DFT results

magnesite (MgCO₃), -4.5% strain applied along the [1-100] axis by HSE06 -> theoretical smallest direct gap 7.546 eV
1T-HfSe₂ (P-3m1, trigonal), -0.5% strain applied along the [0001] axis by HSE06+D3(BJ) -> theoretical smallest direct gap 2.243 eV [measured: unstrained HfSe2 (1T, P-3m1): smallest direct gap 2.02 eV (reflectivity)]
BiCuOTe (P4/nmm, tetragonal) by HSE06 -> theoretical smallest direct gap 0.756 eV
Cd2GeSiP4 (I-4), at 3 GPa by GGA-PBEsol -> theoretical smallest direct gap 1.264 eV
Pb4CdSTe4 (R-3m), -1.6% biaxial strain in the (0001) plane by DD-r²SCANH -> theoretical smallest direct gap 1.212 eV
CaWO₄ (P2/c, monoclinic) by TASK -> theoretical smallest direct gap 4.463 eV
AgAl3As2Te2 (P-4m2), -1.6% biaxial strain in the (100) plane by HSE06 -> theoretical smallest direct gap 1.455 eV
InGa₂Al₃As₄Sb₂ (Cm, monoclinic), +1.5% strain applied along the [100] axis by r²SCAN+SOC -> theoretical smallest direct gap 0.373 eV
ordered Cd₀.₈Zn₀.₂S₀.₂Te₀.₈ (R3m, rhombohedral), -1.5% (11-20) biaxial strain by r²SCAN0 -> theoretical smallest direct gap 2.072 eV, energy relative to the unstrained cell 3.546 meV/atom, mean in-plane stress, positive in tension -1.201 GPa
TeO₂ (Fdd2, orthorhombic), +1% (001) biaxial strain by HSE06 -> theoretical smallest direct gap 5.106 eV [measured: unstrained TeO2 (alpha-TeO2 (paratellurite), P41212): smallest direct gap 3.79 eV (powder, diffuse reflectance spectroscopy)]
HfSnO₄ (I4₁/amd, tetragonal) by HSE06 -> theoretical smallest direct gap 4.258 eV
ordered Si₀.₁Ge₀.₉ (I-4m2, tetragonal) by r²SCAN0 -> theoretical smallest direct gap 1.676 eV
In₃Al₄P₄As₃ (R3m, rhombohedral), at 1 gigapascals by HSE06 -> theoretical smallest direct gap 1.782 eV
BeLiVO4 (I-4), +1.5% biaxial strain in the (100) plane by HSE06 -> theoretical smallest direct gap 5.307 eV
scheelite-type LuVO4 (I41/a), at 5 GPa by r²SCAN+rVV10 -> theoretical smallest direct gap 3.058 eV [measured: LuVO4 (I41/amd) at ambient pressure: band gap 3.8 eV (single crystal)]
wurtzite ZnTe (P63mc), +2.4% biaxial strain in the (0001) plane by LDA -> theoretical smallest direct gap 1.136 eV [measured: ZnTe (P63mc): band gap 2.3 eV (nanostructure, micro-photoluminescence of single nanowires at room temperature)]
hexagonal La₂O₃ (P-3m1, trigonal) by DSH -> theoretical smallest direct gap 6.494 eV [measured: La2O3 (C-form, Ia-3): optical gap 5.6 eV (film, onset of strong absorption, UV absorption edge)]
SrZrF₆ (Fm-3m, cubic) by TASK -> theoretical smallest direct gap 8.881 eV
CdZn₂STe₂ (C222, orthorhombic) by HSE06 -> theoretical smallest direct gap 0.818 eV
InGa₂P₂As (I-4m2, tetragonal), +1.2% (001) biaxial strain by HSE06 -> theoretical smallest direct gap 1.516 eV
MgS (P4₂/mnm, tetragonal) by WC -> theoretical smallest direct gap 3.269 eV
cubic Zr₃N₄, +2% (001) biaxial strain by LDA -> theoretical smallest direct gap 0.518 eV [measured: unstrained Zr3N4 (cubic Th3P4 type, I-43d): band gap 1.6 eV (direct; spectroscopy combined with theory, soft X-ray spectroscopy)]
LaInCu₂O₄ (P-3m1, trigonal) by r²SCAN -> theoretical smallest direct gap 0.957 eV
SnGe₄Si (Imm2, orthorhombic), at 1.5 gigapascals by HSE06 -> theoretical smallest direct gap 0.616 eV